{"compound": "TaIr5", "space_group": "No. 65", "system": "+0.75% biaxial strain parallel to (001)", "method": "r2SCAN", "length of lattice vector a [Å]": 3.912, "b [Å]": 11.73, "lattice parameter c [Å]": 3.867, "density [g/cm3]": 21.37, "mean distance to the closest neighbouring atom [Å]": 2.719, "min. Ta–1NN distance [Å]": 2.726}
{"compound": "Au3Cu2", "space_group": "Immm", "method": "PBEsol", "length of lattice vector a [Å]": 2.878, "lattice parameter c [Å]": 15.11, "density [g/cm3]": 16.11, "mean distance to the closest neighbouring atom [Å]": 2.651}
{"compound": "ZrS3", "space_group": "P21/m", "system": "+1.5% uniaxial strain along [010]", "method": "r²SCAN+D3(BJ)", "length of lattice vector a [Å]": 5.122, "b [Å]": 3.688, "lattice parameter c [Å]": 8.949, "density [g/cm3]": 3.711, "mean distance to the closest neighbouring atom [Å]": 2.340, "min. Zr–1NN distance [Å]": 2.615, "measured": "ZrS3 (P21/m): a = 5.12, b = 3.62, c = 8.98 Å (powder X-ray diffraction, on the paper's own axes); unstrained ZrS3 (monoclinic, P21/m): density = 3.66 g/cm³ (298 K)"}
{"compound": "PbSnS2", "space_group": "No. 26", "method": "rVV10", "length of lattice vector a [Å]": 4.152, "b [Å]": 4.369, "lattice parameter c [Å]": 11.70, "density [g/cm3]": 6.105, "mean distance to the closest neighbouring atom [Å]": 2.704, "measured": "PbSnS2 (teallite, Pnma): density = 6.4 g/cm³"}
{"compound": "Cd5S4Se", "space_group": "No. 160", "system": "at 8 GPa", "method": "HSE06", "length of lattice vector a [Å]": 4.046, "lattice parameter c [Å]": 49.63, "density [g/cm3]": 5.447, "mean distance to the closest neighbouring atom [Å]": 2.468, "min. S–1NN distance [Å]": 2.451, "distance from S to its farthest first-shell neighbor [Å]": 2.466}
{"compound": "2H-WSe2", "space_group": "P63/mmc", "system": "at 4.5 GPa", "method": "r²SCAN+D3(BJ)", "length of lattice vector a [Å]": 3.256, "lattice parameter c [Å]": 12.48, "density [g/cm3]": 9.906, "mean distance to the closest neighbouring atom [Å]": 2.515, "min. Se–1NN distance [Å]": 2.515, "distance from Se to its farthest first-shell neighbor [Å]": 2.515, "measured": "WSe2 (2H, P63/mmc) at ambient pressure: a = 3.286 Å; WSe2 (P63/mmc) at ambient pressure: density = 9.2 g/cm³"}
{"compound": "InGaN2", "space_group": "No. 26", "method": "r2SCAN", "length of lattice vector a [Å]": 3.344, "b [Å]": 5.855, "lattice parameter c [Å]": 5.452, "density [g/cm3]": 6.613, "mean distance to the closest neighbouring atom [Å]": 2.000}
{"compound": "Ta6Te3S", "space_group": "No. 38", "system": "-2% [010] uniaxial strain", "method": "r²SCAN+D3(BJ)", "length of lattice vector a [Å]": 4.842, "b [Å]": 4.729, "lattice parameter c [Å]": 18.53, "density [g/cm3]": 11.75, "mean distance to the closest neighbouring atom [Å]": 2.725, "min. S–1NN distance [Å]": 2.552}
{"compound": "Pt5Au", "space_group": "No. 123", "method": "r2SCAN", "length of lattice vector a [Å]": 2.810, "lattice parameter c [Å]": 11.89, "density [g/cm3]": 20.75, "mean distance to the closest neighbouring atom [Å]": 2.778, "min. Pt–1NN distance [Å]": 2.769, "distance from Pt to its farthest first-shell neighbor [Å]": 2.873}
{"compound": "MoS3", "space_group": "No. 74", "method": "r2SCAN", "length of lattice vector a [Å]": 6.830, "b [Å]": 8.055, "lattice parameter c [Å]": 5.608, "density [g/cm3]": 4.136, "mean distance to the closest neighbouring atom [Å]": 2.237, "Mo–neighbour distance averaged over the 6 closest atoms [Å]": 2.375}
{"compound": "Rh2PtIn", "space_group": "No. 139", "method": "r2SCAN", "length of lattice vector a [Å]": 4.031, "lattice parameter c [Å]": 7.622, "density [g/cm3]": 13.83, "mean distance to the closest neighbouring atom [Å]": 2.774}
{"compound": "AuInTe2", "space_group": "No. 121", "method": "r2SCAN", "length of lattice vector a [Å]": 6.298, "lattice parameter c [Å]": 14.07, "density [g/cm3]": 6.750, "mean distance to the closest neighbouring atom [Å]": 2.654, "Au–neighbour distance averaged over the 3 closest atoms [Å]": 2.685}
{"compound": "MnP-type NiSi", "space_group": "No. 62", "system": "-1% [100] uniaxial strain", "method": "r2SCAN", "length of lattice vector a [Å]": 5.084, "b [Å]": 3.353, "lattice parameter c [Å]": 5.566, "density [g/cm3]": 6.074, "mean distance to the closest neighbouring atom [Å]": 2.261, "min. Ni–1NN distance [Å]": 2.261, "measured": "NiSi (orthorhombic Pnma): a = 5.178, b = 3.331 Å (Pnma setting, powder XRD, on the paper's own axes); unstrained NiSi (Pnma): density = 5.927 g/cm³ (X-ray)"}
{"compound": "InSeI", "space_group": "C2/m", "method": "HSE06+D3", "remark": "doubtful: two programs disagree under rVV10", "length of lattice vector a [Å]": 16.00}
{"compound": "SnGe12Si3", "space_group": "No. 156", "method": "r2SCAN", "length of lattice vector a [Å]": 4.009, "lattice parameter c [Å]": 26.36, "density [g/cm3]": 4.863, "mean distance to the closest neighbouring atom [Å]": 2.440, "min. Si–1NN distance [Å]": 2.396, "distance from Si to its farthest first-shell neighbor [Å]": 2.440}
{"compound": "Cd4SSeTe2", "space_group": "No. 156", "method": "r2SCAN", "length of lattice vector a [Å]": 4.444, "lattice parameter c [Å]": 14.51, "density [g/cm3]": 5.459, "mean distance to the closest neighbouring atom [Å]": 2.682}
{"compound": "In4Se3S", "space_group": "No. 160", "method": "r²SCAN+D3(BJ)", "length of lattice vector a [Å]": 3.985, "lattice parameter c [Å]": 50.14, "density [g/cm3]": 5.261, "mean distance to the closest neighbouring atom [Å]": 2.613, "min. S–1NN distance [Å]": 2.550, "distance from S to its farthest first-shell neighbor [Å]": 2.550}
{"compound": "Zn2SnSiAs4", "space_group": "No. 121", "system": "at 1.5 GPa", "method": "HSE06", "length of lattice vector a [Å]": 5.670, "lattice parameter c [Å]": 11.42, "density [g/cm3]": 5.222, "mean distance to the closest neighbouring atom [Å]": 2.413, "min. Zn–1NN distance [Å]": 2.439, "distance from Zn to its farthest first-shell neighbor [Å]": 2.439}
{"compound": "HfTiN2S", "space_group": "No. 107", "system": "+0.5% biaxial strain parallel to (001)", "method": "HSE06", "length of lattice vector a [Å]": 3.889, "lattice parameter c [Å]": 12.10, "density [g/cm3]": 5.197, "mean distance to the closest neighbouring atom [Å]": 2.090, "min. Ti–1NN distance [Å]": 2.042, "distance from Ti to its farthest first-shell neighbor [Å]": 2.225}
{"compound": "HfZrZn2", "space_group": "No. 225", "method": "r2SCAN", "length of lattice vector a [Å]": 6.602, "density [g/cm3]": 9.244, "mean distance to the closest neighbouring atom [Å]": 2.859}
{"compound": "wurtzite MgTe", "system": "+0.75% biaxial strain parallel to (0001)", "method": "r2SCAN", "length of lattice vector a [Å]": 4.607, "lattice parameter c [Å]": 7.406, "density [g/cm3]": 3.706, "mean distance to the closest neighbouring atom [Å]": 2.805, "min. Te–1NN distance [Å]": 2.805, "distance from Te to its farthest first-shell neighbor [Å]": 2.807, "measured": "unstrained MgTe (wurtzite, P63mc): a = 4.54, c = 7.39 Å (298 K), density = 3.85 g/cm³"}
{"compound": "Sn4SSeTe2", "space_group": "R-3m", "system": "at 1.5 GPa", "method": "r2SCAN", "length of lattice vector a [Å]": 4.310, "lattice parameter c [Å]": 41.91, "density [g/cm3]": 6.213, "mean distance to the closest neighbouring atom [Å]": 3.000}
{"compound": "CaAuAs", "space_group": "No. 187", "system": "+1.5% [1-100] uniaxial strain", "method": "r2SCAN", "length of lattice vector a [Å]": 4.401, "lattice parameter c [Å]": 4.136, "density [g/cm3]": 7.559, "mean distance to the closest neighbouring atom [Å]": 2.762, "min. Au–1NN distance [Å]": 2.522, "distance from Au to its farthest first-shell neighbor [Å]": 2.528}
{"compound": "V3CrRu4", "space_group": "Im-3m", "method": "PBEsol", "length of lattice vector a [Å]": 5.937, "density [g/cm3]": 9.668, "mean distance to the closest neighbouring atom [Å]": 2.571}